With HSE06 hybrid DFT, we obtain for tetragonal Ag3CaMg2 [P4/mmm, No. 123] an elastic constant C33 of 72.46 GPa, an elastic constant C44 of 32.36 GPa, a Poisson's ratio (Hill average) of 0.314, a longitudinal speed of sound in a polycrystal of 3.836 km/s, a transverse speed of sound in a polycrystal of 1.997 km/s and an elastic Debye temperature of 241.5 K.
With B3LYP, we obtain for chalcopyrite AgInS2 [I-42d] (+4.5% shear strain between [100] and [001]) (remark: without LO-TO splitting) a top optical phonon of 316 cm⁻¹.
With GGA-PBEsol, we obtain for cubic CoMo6Ru [Pm-3, No. 200] (remark: without LO-TO splitting) a top optical phonon of 294 cm⁻¹.
With HSE06 hybrid DFT, we obtain for monoclinic AlBN2 [Pc, No. 7] (under uniaxial strain of +1% in the [001] direction) a calculated band gap of 3.92 eV.
Calculations on antiperovskite OPbSr3 with r2SCAN meta-GGA yield a volume of 27.6 Å³ per atom. Experimentally, OPbSr3 (Pm-3m) has a volume of 27.32 Å³/atom (diffraction).
With PET-OMat-S+D3(BJ) (machine-learned potential), we obtain for Sc2InAlN4 [R-3m] a lowest optical phonon at the zone centre (negative if imaginary) of 117.3 cm⁻¹.
With r²SCAN+SOC, we obtain for MoP2 [C2/m] a volume of 14.6 Å³ per atom.
With GGA-PBEsol, we obtain for half-Heusler BiLaPt (remark: without LO-TO splitting) a top optical phonon of 135 cm⁻¹.
With GW (G₀W₀@HSE06), we obtain for triclinic AlMnS2ScSe2 [P1, No. 1] a calculated band gap of 4.00 eV.
With HSE06 hybrid DFT, we obtain for triclinic As2BeMgP2Sn2 [P1, No. 1] (+2% biaxial strain parallel to (001)) a calculated band gap of 1.40 eV.
Calculations on cubic BHfRu3 [Pm-3m, No. 221] with AM05 yield a density of states within about 0.2 eV of the Fermi level of 0.568 states/eV per atom.
With DFT-LDA, we obtain for trigonal Al2InN6Sc3 [P-3m1, No. 164] an energy of formation of -1.64 eV per atom.
Calculations on Rb2HfF4Cl2 [C2/m] with HSE06 hybrid DFT yield a calculated smallest direct gap of 7.340 eV, a shear modulus (Hill average) of 7.95 GPa, a Young's modulus (Hill average) of 20.07 GPa, a Poisson's ratio (Hill average) of 0.262, a longitudinal speed of sound in a polycrystal of 2.525 km/s and a transverse speed of sound in a polycrystal of 1.433 km/s.
With HSE06 hybrid DFT, we obtain for cubic In7Ni4Sn [P-43m, No. 215] a bulk modulus of 89 GPa.
Calculations on NaScSe2 [R3m] with r2SCAN meta-GGA yield a lattice constant a of 3.904 Å, a lattice constant c of 21.25 Å, a density of 4.013 g/cm³, a mean distance to the nearest neighbour of 2.788 Å and a mean distance from Na to its 6 nearest neighbours of 3.024 Å.
Calculations on Cu3Au-type Ni3Pt (+2% biaxial strain parallel to (110)) with r2SCAN meta-GGA yield a volume of 12.2 Å³ per atom.
With GGA-PBEsol, we obtain for tetragonal Al2Ga2InN5 [I-4m2, No. 119] an elastic Debye temperature of 609.0 K.
Calculations on trigonal CdCuO3Zn [P-3m1, No. 164] with r²SCAN+rVV10 yield a density of states within about 0.4 eV of the Fermi level of 0.356 states/eV per atom, a spin polarisation near the Fermi level of -98.18 % and a largest spin moment on one atom of 0.633 μB.
With GGA-PBEsol, we obtain for NaAgZnSnS4 [I-4] (remark: doubtful) a mean electronic relative permittivity of 6.439 and a long-wavelength refractive index (mean over directions) of 2.537.
Calculations on Ca3GaO [Pm-3m] (-0.8% biaxial strain in the (001) plane) with DFT-LDA yield a density of states within about 0.2 eV of the Fermi level of 0.781 states/eV per atom.
Calculations on cubic KNaRbSb [F-43m, No. 216] with PET-OMat-S+D3(BJ) (machine-learned potential) yield a volume of 37.0 Å³ per atom.
With GGA-PBEsol, we obtain for tetragonal NbPt2Ru4Ta [I4/mmm, No. 139] a bulk modulus of 305 GPa.
Calculations on tetragonal AgPtTi4 [P4/mmm, No. 123] with DFT-LDA (remark: doubtful: it includes the strain energy of another functional's geometry) yield an energy of formation of -0.36 eV per atom.
Calculations on hexagonal CCu3 [P6322, No. 182] with vdW-DF-C09 yield an energy of formation of 0.62 eV per atom.
With HSE06 hybrid DFT, we obtain for tetragonal BaCa6KLa3Sr [I4mm, No. 107] a density of states within about 0.4 eV of the Fermi level of 1.098 states/eV per atom and an energy of mixing from Ba2SrLa3Ca6 and K2SrLa3Ca6 in the I4mm structure of 12.46 meV/atom.
With HSE06 hybrid DFT, we obtain for trigonal Ir7Rh2 [P-31m, No. 162] a lowest optical phonon at the zone centre (negative if imaginary) of 102.1 cm⁻¹.
With WC, we obtain for Ba2Pb2As2O [I4/mmm] a calculated band gap of 0.00 eV.
Calculations on tetragonal Al3Ni2Pt [P4/mmm, No. 123] with vdW-DF yield an energy of formation of -0.71 eV per atom.
With vdW-DF2, we obtain for orthorhombic AlBiInSb [Pmm2, No. 25] (-0.8% biaxial strain parallel to (010)) an energy relative to the unstrained cell of 1.018 meV/atom and a mean in-plane stress, positive in tension of -0.531 GPa.
With HSE06 hybrid DFT, we obtain for CuGeBi [P3m1] a bulk modulus of 41 GPa.
Calculations on monoclinic Mg3O4V [P2/c, No. 13] (-2.4% biaxial strain parallel to (100)) with r2SCAN meta-GGA yield a lowest optical phonon at the zone centre (negative if imaginary) of 206.9 cm⁻¹.
With r2SCAN meta-GGA, we obtain for monoclinic BeCd2STe2 [Cm, No. 8] a transverse speed of sound in a polycrystal of 2.017 km/s and an elastic Debye temperature of 223.5 K.